Simulation summary

DFT (LDA) predicts that an isolated sheet of ScSbSTe2 (R3m, rhombohedral) (1 layer thick) has a cleaving energy of 0.53 J/m².
SevenNet-0 (machine-learned potential) gives VNbC2 (P4/mmm, tetragonal) an average volume per atom of 10.3 Å3/atom.
DFT-PBE gives a neutral Sr vacancy in SrCeO3 (P3m1) (45-atom cell) a M_tot per cell of 2 μ_B and a largest single-site spin moment (m_max) of 0.425 μ_B.
DFT (LDA) gives a neutral Pt vacancy (V_Pt) (site 2 of 3) in Pt3TeSe5 (P3m1, trigonal) (periodic cell with 36 atoms) an average DOS within approximately ±0.4 eV of the Fermi level of 0.366 states/eV per atom.
HSE06@PBE predicts that the (100) facet of body-centered tetragonal ZnO (8.4-Å-thick slab) has a calculated minimum direct band gap of 2.795 eV. Experimentally, bulk ZnO (wurtzite, P63mc) has a band gap of 3.37 eV.
PET-OMat-S (machine-learned potential) gives a neutral Ge vacancy in Hf2Ge (I4/mcm) (under -2% of biaxial strain in the (001) plane, 24-atom cell, Ge-rich) a ΔEf of 2.76 eV.
PBE+D3(BJ) gives an isolated sheet of InGaSeTe (Cm, monoclinic) (number of layers: 2) (remark: doubtful) an electron affinity (EA) of 4.25 eV.
DFT-PBEsol gives NbCo2SbS2 (Pmn2_1, orthorhombic) a formation energy from the elements of -0.33 eV per atom.
revPBE+D3(BJ) gives NaGaGe2O6 pyroxene (remark: doubtful: it includes the strain energy of another functional's geometry) a formation energy from the elements of -1.72 eV per atom.
DFT-PBEsol predicts that a neutral N-on-Ga antisite (N_Ga) in alpha-GaN (in the gallium-rich limit, using a cell of 36 atoms) has a ΔEf of 8.70 eV.
HSEsol predicts that WSSe (R3m) has a calculated Eg of 1.28 eV. When WSSe (R3m) is measured, the optical gap is 1.84 eV (film, 1 layer, photoluminescence band centre).
DFT-PBEsol gives La4Pb3 (I-43d, cubic) a formation energy from the elements of -0.64 eV per atom. As measured, La4Pb3 (I-43d) has a formation enthalpy of -489.1 kJ/mol (300 K, direct isoperibol calorimetry).
EAM (force field) gives the (10-10) facet of MgCo2 (P6_3/mmc, hexagonal) (12.3-Å-thick slab) a surface energy σ of 1.08 J/m².
DFT-r2SCAN gives B1 AlN an average volume per atom of 8.2 Å3/atom. As measured, AlN (P63mc) has a volume of 10.43 Å³/atom (diffraction).
PET-OMAD-S+D3(BJ) (machine-learned potential) predicts that a substitutional W impurity at the Ta site (W_Ta) in KNaTa2O6 (P4/mmm, tetragonal) (substituted fraction x = 1/6) has a ΔE_sub of 2.74 eV.
MACE-MPA-0+D3(BJ) (machine-learned potential) gives a neutral O vacancy (site 4 of 6) in CdZn2O3 (P3m1) (36-atom cell, from the pure elements) a ΔEf of 3.92 eV.
MACE-MPA-0 (machine-learned potential) gives the (0001) facet of TaGe2 (P6_222, hexagonal) (13.6-Å-thick slab) a surface energy σ of 1.47 J/m².
DFT-PBEsol predicts that wolframite InTaO4 (P2/c, monoclinic) has an average volume per atom of 12.1 Å3/atom. When it is measured, the volume is 11.98 Å³/atom (diffraction).
PBE+D3(BJ) gives a neutral N vacancy (V_N) (site 2 of 4) in Ge3Sn3N8 (C2, monoclinic) (periodic cell with 28 atoms) (remark: doubtful) a M_tot per cell of 0.443 μ_B and a largest single-site spin moment (m_max) of 0.045 μ_B.
PET-MAD-S 1.6 (machine-learned potential) gives SrCdF4 (R-3m, rhombohedral) (remark: without LO-TO splitting) an ω_max(Γ) of 339 cm^-1.
DFT-PBE gives MgZnAl4S8 (F-43m, cubic) an average volume per atom of 18.8 Å3/atom.
DFT-PBE predicts that the (10-10) facet of HgZnSe2 (P6_3mc, hexagonal) (7.3-Å-thick slab) has an electron affinity (EA) of 4.69 eV.
PW91 predicts that a neutral Ge vacancy (V_Ge) in Ge3As4 (P-43m, cubic) (in the germanium-rich limit, using a cell of 28 atoms) (remark: doubtful: it includes the strain energy of another functional's geometry) has a ΔEf of 0.55 eV.
HSEsol gives the (100) facet of BiCuSeO (P4/nmm, tetragonal) (7.9-Å-thick slab) a calculated minimum direct band gap of 1.203 eV.